First-principles data

In experiments on BP (F-43m), the smallest direct gap is 4.25 eV (film, photo- and electroreflectance).
Q: What does HSEsol give for zinc-blende BP in F-43m (-1.5% uniaxial strain along [111], other dimensions held)?
A: The calculated smallest valence-to-conduction band gap at the same k-point is 4.180 eV.

Q: What does r²SCAN give for Cd4SSeTe2 in Pm (+1% uniaxial strain along [010])?
A: The calculated smallest valence-to-conduction band gap at the same k-point is 0.532 eV.

Task: estimate the HSE result for a two-dimensional crystal of Se6Sn2Ti (+1.5% uniaxial strain along a shortest lattice vector).
Answer: calculated smallest valence-to-conduction band gap at the same k-point 1.323 eV

Q: What does AM05 give for La2LuO6Y in P3m1?
A: The calculated smallest valence-to-conduction band gap at the same k-point is 4.193 eV.

Q: What does DFT-LDA give for Br2GeI2Sn in R3m (+2.4% uniaxial strain along [1-100])?
A: The calculated smallest valence-to-conduction band gap at the same k-point is 1.636 eV.

Task: estimate the mBJ result for Mg3O4Zn in R-3m.
Answer: calculated smallest valence-to-conduction band gap at the same k-point 5.235 eV

Task: estimate the LDA (VWN) result for CuLiO2 in Cmcm (remark: doubtful: the gap is so narrow that the bands may be crossed or inverted).
Answer: calculated smallest valence-to-conduction band gap at the same k-point 0.430 eV

Q: What does PBE+D3(BJ) give for BrI3S4Sb4 in Pm (+1% uniaxial strain along [001], other dimensions held)?
A: The calculated smallest valence-to-conduction band gap at the same k-point is 1.510 eV.

Task: estimate the r2SCAN+rVV10 result for BaHf2O6Sr in P4/mmm (-1.5% biaxial strain in the (001) plane).
Answer: calculated smallest valence-to-conduction band gap at the same k-point 4.471 eV

Q: What does PBE0 give for CuNaS4Y2 in Cmcm?
A: The calculated smallest valence-to-conduction band gap at the same k-point is 2.662 eV.

Task: estimate the HSE06@PBE result for YGaAl2N4 in P-42m (+0.5% uniaxial strain along [001]).
Answer: calculated smallest valence-to-conduction band gap at the same k-point 3.791 eV

Experimentally, Al0.5In0.5N (alloy, wurtzite, P63mc) has an optical gap of 2.56 eV (film, sputtered on sapphire, degenerate n-type 10^20-10^21 cm-3, Burstein-Moss shifted).
Task: estimate the HSE result for AlInN2 in Cm (-0.75% biaxial strain in the (001) plane).
Answer: calculated smallest valence-to-conduction band gap at the same k-point 2.359 eV

In experiments on unstrained ZrTiO4 (alloy, Pbcn), the band gap is 3.65 eV (diffuse reflectance at room temperature).
Q: What does GGA-PBE give for ZrTiO4 in Pmmm (-1% uniaxial strain along [001])?
A: The calculated smallest valence-to-conduction band gap at the same k-point is 1.883 eV.

Q: What does RPBE give for InAl2Sb2As in Imm2?
A: The calculated smallest valence-to-conduction band gap at the same k-point is 0.544 eV.

Q: What does HSE06@PBE give for ellisite (AsS3Tl3)?
A: The calculated smallest valence-to-conduction band gap at the same k-point is 1.674 eV.

Q: What does HSE06@PBE give for MoO12W3 in Cm (at 5 GPa)?
A: The calculated smallest valence-to-conduction band gap at the same k-point is 2.750 eV.

Q: What does PBE+D3(BJ) give for SbOF in P21/c?
A: The calculated smallest valence-to-conduction band gap at the same k-point is 2.973 eV.

Q: What does PBE0@PBE give for AlGa2P3 in P3m1 (+1% biaxial strain in the (11-20) plane)?
A: The calculated smallest valence-to-conduction band gap at the same k-point is 3.152 eV.

Q: What does HSE give for PZT 50/50 (Pb2ZrTiO6) in Pmm2?
A: The calculated smallest valence-to-conduction band gap at the same k-point is 3.616 eV.

When GeO2 (P42/mnm) is measured, the band gap is 4.6 eV (rutile, single crystal, spectroscopic ellipsometry).
Task: estimate the GGA-PBE result for tetragonal germanium oxide.
Answer: calculated smallest valence-to-conduction band gap at the same k-point 1.137 eV

Q: What does HSE give for K2NbO6Ta in P4/mmm (+1.2% uniaxial strain along [001])?
A: The calculated smallest valence-to-conduction band gap at the same k-point is 3.193 eV.

Task: estimate the r²SCAN result for Y3Sc4N7 in Cm (-3% biaxial strain in the (001) plane).
Answer: calculated smallest valence-to-conduction band gap at the same k-point 0.906 eV

Task: estimate the HSE06@PBE result for GaAlSb2 in P3m1 (+1% uniaxial strain along [1-100]).
Answer: calculated smallest valence-to-conduction band gap at the same k-point 0.736 eV

Task: estimate the r²SCAN result for AlGaIn2S6 in P-6m2.
Answer: calculated smallest valence-to-conduction band gap at the same k-point 0.769 eV

Q: What does GGA-PBE give for K3SbTe4 in I-43m?
A: The calculated smallest valence-to-conduction band gap at the same k-point is 0.322 eV.

Q: What does SCAN give for half-Heusler TiCoSb in F-43m?
A: The calculated smallest valence-to-conduction band gap at the same k-point is 1.883 eV.

Task: estimate the GW (G0W0@PBE) result for cubic perovskite cesium lead trifluoride.
Answer: calculated smallest valence-to-conduction band gap at the same k-point 4.662 eV

In experiments on unstrained LiTaO3 (R3c), the smallest direct gap is 4.9 eV (298 K).
Q: What does DFT-LDA give for LiNbO3-type lithium tantalate (+1.5% biaxial strain in the (0001) plane)?
A: The calculated smallest valence-to-conduction band gap at the same k-point is 3.659 eV.

Q: What does optB88-vdW give for hafnium titanate (HfTiO4) in C2?
A: The calculated smallest valence-to-conduction band gap at the same k-point is 2.850 eV.

When AlGa3N4 (alloy, P63mc) is measured, the band gap is 3.95 eV (film, 106 nm, 300 K, spectroscopic ellipsometry).
Task: estimate the BLYP+D3 result for AlGa3N4 in P3m1 (+0.5% biaxial strain in the (10-10) plane).
Answer: calculated smallest valence-to-conduction band gap at the same k-point 2.429 eV

Task: estimate the GGA-PBEsol result for La2WO6 in P212121 (+2% uniaxial strain along [010], other dimensions held).
Answer: calculated smallest valence-to-conduction band gap at the same k-point 3.349 eV

Task: estimate the revPBE result for La4N2O3 in P-6m2.
Answer: calculated smallest valence-to-conduction band gap at the same k-point 0.157 eV